Task: estimate the DFT-PBE result for Fe2CO [R-3m].
Answer: near-Fermi-level density of states (DOS, window half-width ≈ 0.2 eV) 0.864 states/eV per atom, mean Fermi speed 1.933 10⁵ m/s, spin polarisation near the Fermi level -79.26 % and largest atomic spin magnetic moment 2.021 μB

Q: What does DFT-PBE give for the Y-Co-Al compound YCo9Al2 [I41/amd, #141]?
A: The enthalpy of formation is -0.19 eV per atom.

Task: estimate the DFT-PBEsol result for the cadmium sulfide CdS [P63/mmc, #194] (remark: doubtful).
Answer: mean clamped-ion dielectric constant 9.925 and zero-frequency electronic refractive index (directional average) 3.150
When CdS (greenockite, P63mc) is measured, the refractive index is 2.506 (at 589 nm, anisotropic crystal). When CdS (wurtzite, P63mc) is measured, the electronic permittivity is 5.31.

Q: What does rev-vdW-DF2 give for ordered GeS0.5Se0.5 [P21/c, #14]?
A: The ρ_calc is 4.785 g cm⁻³, the average nearest-neighbor distance is 2.490 Å, the unit-cell parameter a is 5.761 Å, the lattice constant b is 10.83 Å, the lattice parameter c is 5.750 Å and the conventional unit-cell parameter β is 97.48 deg.

Task: estimate the DFT-PBE result for YBiCr2O6 [R3].
Answer: calculated E_gap 0.95 eV

Q: What does DFT-PBE give for CsCl-type ScRu (under 4 GPa)?
A: The volume is 16.1 Å3/atom.
When ScRu (Pm-3m) at ambient pressure is measured, the volume is 16.43 Å³/atom (diffraction).

Q: What does DFT-PBE give for the Ta-Ir-Co compound TaIrCo2 [P4/mmm, #123] (remark: doubtful: it includes the strain energy of another functional's geometry)?
A: The enthalpy of formation is -0.37 eV per atom.

Q: What does DFT-PBEsol give for AlB2P2As [P3m1, #156]?
A: The enthalpy of formation is -0.14 eV per atom.

Q: What does AM05 give for cubic PbHfO3 [Pm-3m] (remark: without LO-TO splitting)?
A: The ω_max(Γ) is 571 cm^-1.

Q: What does DFT-PBEsol give for PdNiSi [P3m1] (+1% uniaxial strain along [1-100])?
A: The near-Fermi-level density of states (DOS, window half-width ≈ 0.2 eV) is 0.503 states/eV per atom and the strain energy is 0.424 meV per atom.

Q: What does GFN1-xTB (tight binding) give for ordered Sn0.2Si0.8C [P3m1, #156] (remark: without LO-TO splitting)?
A: The ω_max(Γ) is 877 cm^-1.

Task: estimate the PBE+D3(BJ) result for ringwoodite (Mg2SiO4).
Answer: volume 9.6 Å3/atom
Experiment gives it a volume of 9.36 Å³/atom (diffraction).

Q: What does hybrid DFT (HSE06) give for Ba2TiSnO6 [Fm-3m]?
A: The calculated E_gap is 4.59 eV.

Task: estimate the DFT-PBE result for the barium hafnium lead oxide Ba2HfPbO6 [P4/mmm, #123].
Answer: ρ_calc 8.064 g cm⁻³, average nearest-neighbor distance 2.286 Å, unit-cell parameter a 4.272 Å, lattice parameter c 8.533 Å and mean bond length between the Hf site and its 6 nearest neighbours 2.111 Å

Task: estimate the DFT-PBEsol result for the lanthanum bismuth iron oxide LaBiFe2O6 [P4/mmm, #123].
Answer: enthalpy of formation -1.84 eV per atom

Q: What does DFT-PBEsol give for an atomically thin sheet of ordered Hf0.5Zr0.5O2 (uniaxial strain εyy = -1%, y in-plane and ⊥ shortest lattice vector) (remark: without LO-TO splitting)?
A: The ω_max(Γ) is 646 cm^-1.

Q: What does DFT (r2SCAN) give for ordered Zr0.25Ti0.75S2 [C222, #21] (-1.5% biaxial (001) strain at constant perpendicular cell length)?
A: The near-Fermi-level density of states (DOS, window half-width ≈ 0.4 eV) is 0.145 states/eV per atom, the strain energy is 4.309 meV per atom and the ⟨σ∥⟩ (tension positive) is -1.981 GPa.

Task: estimate the GFN1-xTB (tight binding) result for ordered In0.125Ga0.875N [Cmm2, #35].
Answer: volume 13.2 Å3/atom

Q: What does MACE-MPA-0+D3(BJ) (machine-learned potential) give for Te-I (uniaxial strain ε = -2% along [1-100]) (remark: doubtful: it relaxed to a cell whose proportions differ from the given one's by over 8%)?
A: The strain energy is 0.703 meV per atom and the longitudinal stress in uniaxial tension (+) or compression (−) is -0.342 GPa.

Task: estimate the DFT-PBE result for NbWS2Se2 [P3m1, #156].
Answer: near-Fermi-level density of states (DOS, window half-width ≈ 0.2 eV) 0.469 states/eV per atom

Task: estimate the DFT (LDA) result for BaSrSnTiO6 [Pmm2, #25].
Answer: calculated Eg^dir 3.175 eV

Task: estimate the DFT-PBEsol result for ordered CdSe0.5Te0.5 [R3m, #160] (under biaxial strain of -3% in the (0001) plane).
Answer: strain energy 14.51 meV per atom and ⟨σ∥⟩ (tension positive) -2.406 GPa

Q: What does HSE06@PBE give for an atomically thin sheet of SnSSe (ε_biax = +2% in plane)?
A: The calculated Eg^dir is 2.154 eV.

Q: What does DFT-PBE give for the Mn-Zn-Tl compound Mn3Zn2Tl [P4/mmm, #123]?
A: The ρ_calc is 8.727 g cm⁻³, the average nearest-neighbor distance is 2.693 Å, the unit-cell parameter a is 3.127 Å, the lattice parameter c is 9.731 Å and the mean bond length between the Tl site and its 12 nearest neighbours is 3.020 Å.